DFT results

With r2SCAN, we obtain for trigonal Mg-Y-Al compound Mg2Y3Al (P-3m1) (lattice fixed to that of Mg2Y3In) a mean distance to the nearest neighbour of 3.248 Å and a mean distance from the Al site to its 8 nearest neighbours of 3.258 Å.
With MACE-MPA-0 (machine-learned potential), we obtain for tetragonal Ta-Co-Fe compound Ta4CoFe3 (I4/mmm) a shear modulus (Hill average) of 54.72 GPa, a Young's modulus (Hill average) of 151.1 GPa, an elastic constant C11 of 292.2 GPa, an elastic constant C12 of 151.3 GPa, an elastic constant C13 of 185.9 GPa and an elastic constant C33 of 266.7 GPa.
With LDA, we obtain for hexagonal cobalt aluminum germanide CoAl6Ge2 (P-6) (-3% axial strain in the [11-20] direction) a density of states within about 0.2 eV of the Fermi level of 0.344 states/eV per atom.
Calculations on tetragonal Ni-Cu-Al compound Ni2CuAl4 (I4/mmm) with r2SCAN+rVV10 yield a density of states within about 0.2 eV of the Fermi level of 0.332 states/eV per atom.
With HSE06, we obtain for rhombohedral strontium lutetium hafnium oxide SrLu2HfO6 (R-3) a calculated band gap of 5.64 eV.
With EAM (force field), we obtain for Cu8AgAu (P2/m) a lowest optical phonon at the zone centre (negative if imaginary) of 32.06 cm⁻¹.
With HSEsol, we obtain for tetragonal Ga2 S1 Te1 (P4/mmm) (lattice fixed to that of Al2TeS) a calculated band gap of 0.00 eV.
With HSE06, we obtain for SrMnBi2 (I-4m2) (at 1.5 GPa) a largest spin moment on one atom of 4.478 μB. Experimentally, SrMnBi2 (I4/mmm) at ambient pressure has an ordered moment of 3.75 μB (single crystal, for Mn, 10 K, single-crystal neutron diffraction).
Calculations on Sr2Zn3Ga4Pb (P-4m2) with PBEsol yield a volume of 21.5 Å³/atom.
Calculations on orthorhombic hafnium titanium telluride HfTiTe4 (Imma) with rVV10 yield a formation energy of -0.67 eV/atom.
Calculations on Ge2H4O2SSe (Pc) with HISS yield a calculated smallest direct gap of 4.098 eV and a hole mass (harmonic mean over directions) of 1.171 m_e.
Calculations on cubic U-V compound UV2 (Fd-3m) (+1.5% axial strain in the [001] direction) with r2SCAN yield a lowest optical phonon at the zone centre (negative if imaginary) of 92.41 cm⁻¹.
With PBEsol, we obtain for tetragonal Mo-Ru-Ni compound MoRu2Ni (P4/mmm) (+1.6% axial strain in the [100] direction) a volume of 13.1 Å³/atom.
Calculations on tetragonal Hf-Au compound HfAu2 (I4/mmm) (at 3 GPa) with WC yield a density of states within about 0.2 eV of the Fermi level of 0.484 states/eV per atom and a mean Fermi velocity of 2.969 10⁵ m/s.
With rev-vdW-DF2, we obtain for cubic cesium rubidium chloride Cs3RbCl4 (Im-3m) a volume of 33.7 Å³/atom.
Calculations on η-AuSn4 (Ccce) with HSE06 yield a formation energy of -0.01 eV/atom. When AuSn4 (phase not stated) is measured, the formation enthalpy is -9.25 kcal/mol (298.15 K).
With PBEsol, we obtain for tetragonal Ta-In compound Ta2In3 (P4/m) a volume of 19.5 Å³/atom.
Calculations on rhombohedral Mg4 Pb1 S1 Se4 (R3m) with r2SCAN yield a mean electron effective mass of 0.44 m_e.
Calculations on Sc4IrCo3 (P4/mmm) with SevenNet-l3i5 (machine-learned potential) yield an elastic constant C44 of 19.72 GPa, a Poisson's ratio (Hill average) of 0.402, a longitudinal speed of sound in a polycrystal of 4.887 km/s, a transverse speed of sound in a polycrystal of 1.977 km/s and an elastic Debye temperature of 266.4 K.
Calculations on monoclinic tin oxide SnO2 (P21/c) with LDA yield a mean electron effective mass of 0.20 m_e. Experimentally, SnO2 (P42/mnm) has an electron mass of 0.3 m_e (density-of-states).
With r2SCAN+D3(BJ)-ATM, we obtain for orthorhombic zirconium niobium molybdenum sulfide Zr2NbMoS8 (Imm2) a formation energy of -1.36 eV/atom.
With WC, we obtain for YZn2O6 (P-31m) (remark: doubtful: the cells may be in different spin or electronic states, so their differences needn't come from the stated change) a density of states within about 0.2 eV of the Fermi level of 1.407 states/eV per atom.
With WC, we obtain for LiGaC4N4 (P-43m) a hole mass (harmonic mean over directions) of 3.323 m_e, a shear modulus (Hill average) of 2.99 GPa, a Young's modulus (Hill average) of 8.63 GPa, an elastic constant C11 of 27.96 GPa and an elastic constant C12 of 24.97 GPa.
With r2SCAN, we obtain for Ag2SbGaSe4 (C2) a calculated band gap of 0.97 eV.
With PBEsol, we obtain for L12 HfPt3 a Poisson's ratio (Hill average) of 0.291, a longitudinal speed of sound in a polycrystal of 4.612 km/s, a transverse speed of sound in a polycrystal of 2.505 km/s and an elastic Debye temperature of 331.4 K.
Calculations on orthorhombic titanium aluminum sulfide TiAlS3 (Pnma) with PBEsol+DMFT yield a calculated band gap of 0.00 eV.
Calculations on rhombohedral V-W compound V4W (R-3m) (at 4.5 GPa) with r2SCAN yield a change in volume of -1.982 %.
With PET-MAD-S 1.6 (machine-learned potential), we obtain for TiAu4 (I4/m) (+1% biaxial strain in the (001) plane) an energy relative to the unstrained cell of 0.938 meV/atom and a mean in-plane stress, positive in tension of 0.899 GPa.
With HSE06, we obtain for CdZn5SSe5 (P3m1) (-1.6% uniaxial strain along [11-20]) a calculated smallest direct gap of 2.249 eV.
Calculations on monoclinic Ba1 Bi1 Fe1 La1 O6 (Cm) with HSE12s yield a calculated band gap of 0.00 eV.
With r2SCAN, we obtain for trigonal rubidium iridium bismuth oxide RbIrBiO6 (P312) a density of 5.962 g/cm³, a mean distance to the nearest neighbour of 2.056 Å, a lattice constant a of 5.490 Å, a lattice constant c of 6.216 Å and a mean distance from the Bi site to its 6 nearest neighbours of 2.173 Å.
Calculations on Fe3Pt8 (C2/m) with r2SCAN yield a calculated band gap of 0.00 eV.